Calculated properties

Q: What does DFT-r2SCAN give for Al2MgGeP4 (space group Pmn21, No. 31)?
A: The enthalpy of formation is -0.57 eV per atom.

Q: What does a learned potential, on a structure that the potential relaxed and DFT didn't give for CsScO2 (space group P21/m)?
A: The V_MLIP (MLIP-relaxed geometry, not DFT-relaxed) is 16.60 Å3/atom, the ΔEf with both energy and relaxation from an ML potential instead of DFT is -2.930 eV per atom and the ΔE_MLIP vs. competing phases (MLIP-relaxed, not DFT-relaxed) is 55 meV atom⁻¹.

Q: What does DFT-r2SCAN give for ordered Sn0.5Si0.5O2 (space group I41md, No. 109)?
A: The enthalpy of formation is -2.23 eV per atom.

Task: estimate the r2SCAN+rVV10 result for Bi24Pd8Ba (space group Pm-3, No. 200).
Answer: magnetic moment 0.00 μ_B/atom

Task: estimate the DFT-r2SCAN result for the (0001) facet of CaLi4Si2S2 (space group P-3m1, No. 164).
Answer: E_surf 0.35 J/m2

Task: estimate the DFT-r2SCAN result for Cr6KTe8 (space group P-3, No. 147).
Answer: magnetic moment 1.40 μ_B/atom

Q: What does DFT-r2SCAN give for the (1 0 0) facet of Na2S·5H2O (space group Cmcm, No. 63)?
A: The ionisation energy is 4.33 eV.

Task: estimate the r2SCAN+rVV10 result for PbTiI6 (space group P-31c).
Answer: enthalpy of formation -0.78 eV per atom

Task: estimate the DFT-HSE06 result for NaSrInO3 (space group C2/m).
Answer: calculated Eg^dir 4.05 eV and calculated electronic band gap Eg with SOC included 3.92 eV

Task: estimate the r2SCAN+rVV10 result for Cd2NF (space group I41/amd, No. 141).
Answer: density 7.51 g cm⁻³, energy relative to competing phases 237 meV atom⁻¹, atomization energy per atom 2.81 eV per atom and Fermi-level density of states 0.05 per eV per atom

Q: What does DFT-r2SCAN give for Ti5NaO8 (space group C2/m, No. 12)?
A: The largest site-resolved magnetic moment is 0.42 Bohr magnetons, the spontaneous magnetization is 0.10 T, the abs((N_↑ − N_↓)/(N_↑ + N_↓)) at EF is 46 % and the energy of the lowest non-ferromagnetic order relative to the ferromagnetic state is -6 meV per magnetic atom.

Task: estimate the DFT-r2SCAN result for Lu4Ge3 (space group I-43d).
Answer: compression modulus 80 GPa

Q: What does DFT-PBEsol give for the (1 1 1) facet of Zn2CuNi2Si (space group P4/mmm, No. 123) (spin-unpolarized)?
A: The workfunction is 4.64 eV.

Q: What does DFT-r2SCAN give for WHf31O64 (space group P-42m, No. 111)?
A: The mean atomic volume is 11.1 Å3/atom.

Q: What does DFT-PBEsol give for the (10-12) facet of BeNi2V (space group P63/mmc, No. 194) (spin-unpolarized)?
A: The workfunction is 4.54 eV.

Q: What does DFT-r2SCAN give for the (0001) facet of PtNi (space group R-3m, No. 166)?
A: The E_surf is 1.90 J/m2.

Q: What does r2SCAN+rVV10 give for Mo3ZrTe6I2 (space group Cmcm, No. 63)?
A: The magnetic moment is 0.00 μ_B/atom.

Task: estimate the DFT (LDA) result for WSc6N8 (space group Fm-3m, No. 225).
Answer: enthalpy of formation -1.92 eV per atom

Q: What does DFT-r2SCAN give for Al3Ni4Sc2 (space group Cmce, No. 64)?
A: The mean atomic volume is 14.3 Å3/atom.

Task: estimate the DFT-r2SCAN result for AgPO3 (space group C2/c).
Answer: mean atomic volume 13.1 Å3/atom
When AgPO3 (P21/c) is measured, the volume is 13.24 Å³/atom (293 K, diffraction).

Task: estimate the DFT-r2SCAN result for YNi4Zn (space group F-43m).
Answer: enthalpy of formation -0.34 eV per atom

Q: What does DFT-r2SCAN give for the (001) surface of LiCu5Nb2S8 (space group I-4m2) (another cut) (remark: may be polar)?
A: The E_surf is 0.57 J/m2.

Q: What does r2SCAN+rVV10 give for the (2-1-11) facet of Cd2HgF6 (space group P3112, No. 151)?
A: The E_surf is 0.58 J/m2.

Task: estimate the PBEsol's bands and phonons, by Fröhlich's formula result for Nd3AsSe3 (space group R3c, No. 161).
Answer: Fröhlich parameter max(αe, αh) 0.80